DFT results

Al2Ga2P3As (Pm), at 1 GPa / GLLB-SC / calculated band gap: 2.1 eV
Ga2AsBi (P-4m2), -1.5% isotropic strain within the (110) plane / HSE06 hybrid DFT / calculated band gap: 0.2 eV
V2MnO6 (C2/m), at the lattice parameters of CoV2O6 / GGA-PBEsol (remark: doubtful: the gap is so narrow that the bands may be crossed or inverted) / calculated band gap: 0.1 eV; vs experiment: unstrained V2MnO6 (C2/m): band gap 1.31 eV (powder, diffuse reflectance)
Be2AsI (P3m1) / r2SCAN+D3(BJ) / calculated band gap: 1.6 eV